Calculated properties

Formula, Symmetry, Case, Theory, Remark, Result, experiment
BaSe3, P-421m, at 1.5 GPa, DFT-r2SCAN, -, calculated smallest direct gap 1.412 eV, "BaSe3 (P-421m) at ambient pressure: smallest direct gap = 1.7 eV (powder, optical absorption edge)"
Ga12RuFe3, Amm2, -, DFT-PBEsol, -, volume 15.9 Å³/atom, -
Sc2HfPt2, P-3m1, -, DFT-PBEsol, -, volume 20.0 Å³/atom, -
GaInB2Sb4, Amm2, -, DFT (LDA), without LO-TO splitting, top optical phonon 522 cm-1, -
SnSr2BaO, P4/mmm, -, r2SCAN-L, -, volume 29.1 Å³/atom, -
AuSiP2, P-4m2, -, r2SCAN-L, -, calculated band gap 0.00 eV, -
Mn2Sr2OTe2F2, I4/mmm, "-1.5% uniaxial strain along [110], other dimensions held", sX-LDA, -, calculated band gap 2.78 eV, -
SnGe2, P-3m1, "+1% biaxial strain in the (0001) plane, other dimensions held", BEEF-vdW, -, "density of states within about 0.2 eV of the Fermi level 0.083 states/eV per atom; energy relative to the unstrained cell 1.691 meV/atom; mean in-plane stress, positive in tension 1.062 GPa", -
AlCo2Sc, Fm-3m, on the lattice of ScCo2Sn, PET-OMat-S (machine-learned potential), without LO-TO splitting, top optical phonon 255 cm-1, -
HfSb2, P4/nmm, +2.25% shear strain between [110] and [001], WC, -, density of states within about 0.2 eV of the Fermi level 0.367 states/eV per atom, -
CuPdHf, I4mm, -, r2SCAN+SOC, -, volume 15.9 Å³/atom, -
CuCa2SrBa, P4/mmm, -, PBEsol+D3(BJ), -, volume 37.9 Å³/atom, -